Computed values

Measurements on LuAuGe (P63mc) find a volume of 19.68 Å³/atom (diffraction). LuAuGe (P63mc, #186) was studied in r2SCAN, where its volume equals 20 Å³/atom.
Within PBEsol, Pt2Ga3 (P-3m1, #164) (fixed Pt2Cu3 cell) is found to have a mean distance to the nearest neighbour of 2.434 Å and a mean distance from the Ga site to its first shell of neighbours of 2.683 Å.